half-Heusler ScNiSb (F4̄3m) / PBE (remark: doubtful: the gap is so narrow that the bands may be inverted) / hole effective mass (harmonic mean over directions): 0.341 m_0
MoReS₄, two-dimensional (2D) nanosheet, +3% in-plane biaxial strain / LDA / ⟨d_NN⟩: 2.369 angstrom / vertical distance between the top and bottom atoms: 3.157 angstrom / shortest Re nearest-neighbour distance: 2.353 angstrom / largest Re–ligand distance in the first coordination shell: 2.387 angstrom
ferroelectric lithium metaniobate / PBE / hole effective mass (harmonic mean over directions): 2.027 m_0
trigonal YScGaN₃ (P3m1) / PET-MAD-S 1.6 (machine-learned potential) / formation energy from the elements: -1.40 eV/atom
trigonal Cu₆S₅Se (P3m1) / MACE-MPA-0 (machine-learned potential) / bulk elastic modulus: 71 GPa
BP, sheet / RPBE / lowest ω_opt(Γ) (< 0 if imaginary): 258.8 1/cm
PaIr3 (Pm-3m), +2.4% biaxial strain in the (001) plane / PBEsol / lowest ω_opt(Γ) (< 0 if imaginary): 116.6 1/cm
monoclinic Pt₃PdGe₂Si₂ (Pm) / PBEsol / formation energy from the elements: -0.62 eV/atom
Ge3P4 (P63/m) / PET-OMat-S (machine-learned potential) / average volume per atom: 24.1 Å3/atom
Fe3C (Pnma), -1.5% biaxial strain in the (100) plane / MACE-MPA-0 (machine-learned potential) / average volume per atom: 9.3 Å3/atom [measured: unstrained Fe3C (Pnma): volume 9.66 Å³/atom (20 K, diffraction)]
tetragonal ordered Hf₀.₂₅Zr₀.₅Ti₀.₂₅O₂ (I4̄2m), ε_[110] = +0.5%, uniaxial / r2SCAN / hole effective mass (harmonic mean over directions): 1.683 m_0 / elastic strain energy: -0.034 meV atom⁻¹ / uniaxial tensile stress (negative in compression): -0.214 GPa
InPO4 (Cmmm) / PBEsol / hole effective mass (harmonic mean over directions): 1.473 m_0
rhombohedral PbSiAs₂ (R3m) / PBE0 / theoretical direct gap E_g,dir: 1.285 eV
In2Al5BN8 (P3m1) / PBE / theoretical direct gap E_g,dir: 0.912 eV
cubic CsHgBr₃ (Pm3̄m) / HSE06 / theoretical E_g: 0.00 eV [measured: CsHgBr3 (trigonal noncentrosymmetric, P32): band gap 3.0 eV (powder, UV-vis diffuse reflectance)]
calcite calcium carbonate, shear strain of +2.25% between the [11̄00] and [0001] directions / MACE-MPA-0 (machine-learned potential) / elastic strain energy: 0.644 meV atom⁻¹ / shear stress σ_s: 0.722 GPa
YTlO3 (R32) / PBEsol (remark: without LO-TO splitting) / highest Γ-point phonon frequency: 547 1/cm
hexagonal B₂NSb (P6̄m2) / rev-vdW-DF2 / formation energy from the elements: 1.54 eV/atom
Ga₄N₃Cl₃, two-dimensional (2D) nanosheet / LDA / hole effective mass (harmonic mean over directions): 2.082 m_0
α-dilithium oxide, biaxial ε_∥ = +1.2%, (110) plane / WC / elastic strain energy: 1.266 meV atom⁻¹ / ⟨σ_∥⟩ (tension positive): 2.166 GPa
CsCl-type NiTi / PET-OMAD-S (machine-learned potential) / Voigt–Reuss–Hill shear modulus: 30.17 GPa / polycrystalline Young's modulus (Hill): 85.20 GPa / elastic stiffness coefficient c11: 178.1 GPa / elastic stiffness coefficient c12: 152.7 GPa / elastic stiffness coefficient c44: 53.19 GPa [measured: Young's modulus 83 GPa (austenite, approximate value), C11 180 GPa (B2), C12 150 GPa (B2), C44 40 GPa (B2); NiTi (phase not stated): shear modulus 27 GPa (parent (austenite) phase)]
gallium mononitride, biaxial ε_∥ = -1.5%, (112̄0) plane / Tersoff (force field) / average volume per atom: 11.2 Å3/atom [measured: unstrained GaN (P63mc): volume 11.52 Å³/atom (diffraction)]
rhombohedral ordered RuGe₀.₇₅Si₀.₂₅ (R3), biaxial ε_∥ = -0.5%, (0001) plane / PBE / elastic strain energy: 0.928 meV atom⁻¹ / ⟨σ_∥⟩ (tension positive): -1.928 GPa
hexagonal Ta₃Ru₃Ge₂Si (P6̄) / PBEsol / average volume per atom: 14.9 Å3/atom
hexagonal Zr₆AlSiC₄ (P6̄m2) / PBEsol / near-Fermi-level density of states (DOS, window half-width ≈ 0.4 eV): 0.287 states/eV per atom
cubic Ba₂TiSnO₆ (Fm3̄m) / PBE / theoretical direct gap E_g,dir: 3.025 eV
trigonal HfWS₃Se (P3m1) / MACE-MPA-0 (machine-learned potential) (remark: doubtful: it includes the strain energy of another functional's geometry) / formation energy from the elements: -0.95 eV/atom
rhombohedral WTi₄C₅ (R3̄m), biaxial ε_∥ = -0.75%, (0001) plane / PET-OMat-S (machine-learned potential) / elastic strain energy: 1.957 meV atom⁻¹ / ⟨σ_∥⟩ (tension positive): -4.140 GPa
orthorhombic chromium(III) vanadate (Cmmm), optimized from a Cmmm geometry / MACE-MPA-0 (machine-learned potential) / average volume per atom: 10.2 Å3/atom [measured: CrVO4 (Cmcm): volume 11.38 Å³/atom (diffraction)]
rhombohedral ordered Ge₀.₁₂₅Si₀.₈₇₅ (R3m) / GFN1-xTB (tight binding) / hole effective mass (harmonic mean over directions): 0.284 m_0
Hf2Ru2AsP (P-6) / SevenNet-0 (machine-learned potential) / formation energy from the elements: -0.98 eV/atom
monoclinic PtNi₃GeSi₃ (Pm), ε_[100] = +2%, uniaxial / r2SCAN / a-axis length: 5.376 angstrom / unit-cell edge length b: 3.397 angstrom / unit-cell parameter c: 5.770 angstrom / mass density: 8.322 g/cc / ⟨d_NN⟩: 2.311 angstrom / shortest Ni nearest-neighbour distance: 2.244 angstrom